First-principles data

Q: What does rev-vdW-DF2 give for C$_{6}$H$_{6}$BIO$_{2}$ (P-1, no. 2) (at 0.5 GPa)?
A: The calculated E$_{g}$ (direct) is 3.296 eV.

Task: estimate the SevenNet-0 (machine-learned potential) result for CoRhTiZn (F-43m, no. 216).
Answer: Voigt–Reuss–Hill shear modulus 31.49 GPa, polycrystalline Young's modulus (Hill) 89.10 GPa, single-crystal elastic constant C11 192.5 GPa, single-crystal elastic constant C12 164.7 GPa, single-crystal elastic constant C44 53.98 GPa and Poisson's ratio (Voigt–Reuss–Hill average) 0.415

Task: estimate the PBEsol result for AlInSe$_{2}$ (R-3m, no. 166) (remark: without LO-TO splitting).
Answer: highest optical phonon frequency at Γ 335 cm-1

Q: What does r2SCAN give for Ni$_{2}$PdTa (P4/mmm, no. 123) (remark: without LO-TO splitting)?
A: The highest optical phonon frequency at Γ is 244 cm-1.

Q: What does PBE0 give for LaY2Lu3O9 (Cm)?
A: The calculated E$_{g}$ is 6.16 eV.

Q: What does r2SCAN give for La3Cu (Pnma)?
A: The unit-cell parameter a is 7.147 Å, the b lattice parameter is 10.48 Å, the c is 6.722 Å, the theoretical density is 6.333 g/cm³, the avg. NN distance r$_{NN}$ is 2.984 Å and the minimum nearest-neighbour distance for Cu is 2.971 Å.

Task: estimate the PET-OMAD-S (machine-learned potential) result for BeGeHgSe$_{4}$ (I-4, no. 82).
Answer: formation enthalpy -0.38 eV per atom

Q: What does PBEsol give for FeInY (C2/m, no. 12) (at 2 GPa)?
A: The magnetic moment is 0.14 μB per atom.

Task: estimate the MACE-MPA-0 (machine-learned potential) result for Co$_{4}$Ni$_{3}$Pt$_{3}$ (P3m1, no. 156).
Answer: mean atomic volume 12.8 Å³ per atom

Task: estimate the LDA result for Li2GaMnSe4 (P2/m) (no spin).
Answer: D(E) averaged from about 0.4 eV below to about 0.4 eV above E$_{F}$ 0.817 states/eV per atom

Task: estimate the HSE06 result for LaPd5Al4 (P4/mmm).
Answer: formation enthalpy -0.98 eV per atom

Task: estimate the PBEsol result for zinc germanium dinitride (ZnGeN$_{2}$) (R-3m, no. 166) (remark: doubtful: two programs disagree under PBEsol).
Answer: refractive index n (λ = 589 nm) 3.110 and absorption index k at 193 nm 1.492
Experiment gives ZnGeN2 (alloy, P63mc) a refractive index of 2.35 (film, at 632.8 nm, rutile prism coupling).

Q: What does r2SCAN give for Mo$_{2}$NiW (P4/mmm, no. 123)?
A: The elastic-constant Debye temperature T$_{D}$ is 345.5 K.

Task: estimate the SevenNet-l3i5 (machine-learned potential) result for BaSr4La4 (I4/mmm).
Answer: bulk modulus B 21 GPa

Q: What does LDA give for ZrVMoGa4 (I-4m2)?
A: The D(E) averaged from about 0.2 eV below to about 0.2 eV above E$_{F}$ is 0.560 states/eV per atom.

Q: What does r2SCAN give for BaLaNiSbO6 (Cm) (at 8 GPa) (remark: doubtful)?
A: The m$_{e}$* is 1.03 mₑ.

Task: estimate the mTASK result for Mg$_{4}$SSe$_{3}$ (Amm2, no. 38) (+2.4% biaxial strain in the (001) plane).
Answer: direction-averaged hole mass m$_{h}$ (harmonic mean) 0.802 mₑ

Q: What does HISS give for Ge$_{3}$PbSe$_{2}$Te$_{2}$ (Fmm2, no. 42)?
A: The calculated E$_{g}$ is 0.59 eV.

Task: estimate the r2SCAN result for B$_{6}$CaO$_{12}$Pb$_{2}$ (R-3, no. 148).
Answer: calculated E$_{g}$ (direct) 4.961 eV

Q: What does SevenNet-l3i5 (machine-learned potential) give for GeIr$_{6}$Sn (I-42m, no. 121)?
A: The mean atomic volume is 15.3 Å³ per atom.

Q: What does PBEsol+DMFT give for CrMo$_{2}$N$_{5}$W$_{2}$ (P3m1, no. 156) (+0.75% uniaxial strain along [0001])?
A: The maximum long-time d-shell magnetic moment in the paramagnetic phase is 1.986 μ_B and the largest unscreened (instantaneous) d-shell local moment is 2.697 μ_B.

Q: What does MACE-MPA-0 (machine-learned potential) give for Sr2Rh4NiBi3 (P-4m2)?
A: The mean atomic volume is 22.5 Å³ per atom.

Task: estimate the r2SCAN result for Cs2Ca2H2Cl3F (Cmcm).
Answer: calculated E$_{g}$ 4.00 eV

Q: What does r2SCAN give for tungsten hemiboride (W$_{2}$B) (I4/mcm, no. 140) (at 3 GPa)?
A: The ΔV/V is -0.850 %.

Task: estimate the PBEsol result for Cd$_{2}$ScZn (Fm-3m, no. 225) (on the lattice of ScAu2Zn).
Answer: single-crystal elastic constant C44 72.22 GPa and Poisson's ratio (Voigt–Reuss–Hill average) 0.354

Q: What does PBEsol give for Rh$_{3}$Ru$_{5}$ (Im-3m, no. 229) (on the lattice of Ru5Co3) (remark: doubtful)?
A: The magnetic moment is 0.13 μB per atom.

Q: What does LDA+U give for Ce$_{2}$Cl$_{5}$O$_{2}$ (Cmmm, no. 65)?
A: The calculated E$_{g}$ is 0.00 eV.

Q: What does LDA give for Pb2NbIrO6 (#225) (remark: doubtful)?
A: The direction-averaged hole mass m$_{h}$ (harmonic mean) is 1.484 mₑ.

Task: estimate the r²SCAN+D3(BJ) result for C$_{9}$H$_{3}$F$_{2}$NO$_{2}$S (C2/c, no. 15).
Answer: mean first-shell distance ⟨R⟩ for the F site 1.336 Å

Q: What does PBEsol give for Mg3Pd4Pb2 (P-3m1)?
A: The calculated E$_{g}$ is 0.00 eV.

Q: What does r2SCAN give for GaPd$_{2}$SbTi$_{2}$ (Pmm2, no. 25)?
A: The calculated E$_{g}$ is 0.52 eV.

Q: What does rev-vdW-DF2 give for As$_{4}$MgS$_{8}$ (P-1, no. 2)?
A: The formation enthalpy is -0.26 eV per atom.